Computed values

When the (11-20) surface of Sc4Cu2ZnAl in R-3m (7.0 Å film) is calculated with r2SCAN+rVV10, the calculated electronic band gap is 0.00 eV.
We ran PBEsol on the (001) surface of LaVO4 in I41/a (5.9 Å film) and found that its calculated electronic band gap is 3.29 eV. In experiments on bulk LaVO4 (monoclinic monazite, P21/c), the band gap is 3.5 eV (powder).
We ran PBEsol on AuB in Fmmm and found that its calculated electronic band gap is 0.00 eV.
We ran HSE06 on tetragonal Sr2CuO2ClBr (100) in I4mm (7.9 Å slab) and found that its calculated electronic band gap is 0.00 eV.
We ran HSE06 on rhombohedral InSnBr3 in R-3 and found that its calculated electronic band gap is 2.50 eV.
We ran vdW-DF-cx on an ultrathin sheet of monoclinic MnSn2O2Cl2 in C2/m (1-layer slab) (remark: not the ground state) and found that its calculated electronic band gap is 1.20 eV.
When cubic MgSe (magnesium selenide) in I-43m is calculated with HSEsol, the calculated electronic band gap is 3.64 eV. Experimentally, MgSe (zinc blende, F-43m) has a band gap of 4.05 eV (300 K).
When an ultrathin sheet of monoclinic Nb2Mo2S3Se5 in Cm (2L) is calculated with HSE06+D3(BJ), the calculated electronic band gap is 0.30 eV.
We ran HISS on tetragonal Pd5Au4Bi (110) in P4/mmm (7.1 Å slab) and found that its calculated electronic band gap is 0.00 eV.
When cubic Ta6SnPb in F4132 is calculated with HSE06, the calculated electronic band gap is 0.00 eV.
We ran PBEsol on a slab model of the (100) surface of CrP (chromium phosphide) (ca. 9 Å thick) and found that its calculated electronic band gap is 0.00 eV.
We ran HSE06 on orthorhombic Pt2Cu (001) in Cmcm (5.8 Å slab) and found that its calculated electronic band gap is 0.00 eV.
When V4Co3Ru in Im-3m is calculated with HSEsol, the calculated electronic band gap is 0.00 eV.
We ran TM on tetragonal RbMgSb (100) in P4/nmm (21.8 Å slab) and found that its calculated electronic band gap is 1.03 eV.
When cubic ZrAg2In in Fm-3m is calculated with PBEsol, the calculated electronic band gap is 0.00 eV.
When the (010) surface of Fr2Tl3I5 in C2/m (5.1 Å film) is calculated with r²SCAN, the calculated electronic band gap is 3.59 eV.
We ran optPBE-vdW on hexagonal Ba3MnN3 (0001) in P63/m (5.4 Å slab) and found that its calculated electronic band gap is 0.00 eV.
We ran HSE06 on cubic Ba3SrPo4 in Pm-3m and found that its calculated electronic band gap is 2.12 eV.
We ran r²SCAN on a slab model of the (001) surface of Mg2YNi (film thickness ~12 Å, plane indexed on the ordered lattice, Cd replacing the outermost Mg atoms) and found that its calculated electronic band gap is 0.00 eV.
We ran rev-vdW-DF2 on a sheet of Sb4Se3Te3 in Cm (1 layer) and found that its calculated electronic band gap is 0.60 eV. As measured, bulk Sb2Se1.5Te1.5 (alloy) has an optical gap of 0.09 eV (optical properties).
When RhNiZn2 in Fm-3m is calculated with HSE06, the calculated electronic band gap is 0.00 eV.
When an ultrathin sheet of hexagonal Ni2AsSe2 in P63/mmc (4L) is calculated with rev-vdW-DF2, the calculated electronic band gap is 0.00 eV.
When a slab model of the (010) surface of Sr2Ag2Ge (film thickness ~12 Å, plane indexed on the ordered lattice, Au replacing the outermost Ag atoms) is calculated with mBEEF, the calculated electronic band gap is 0.00 eV.
When Li2RaSnSe4 in I-42m is calculated with HSE06, the calculated electronic band gap is 2.75 eV.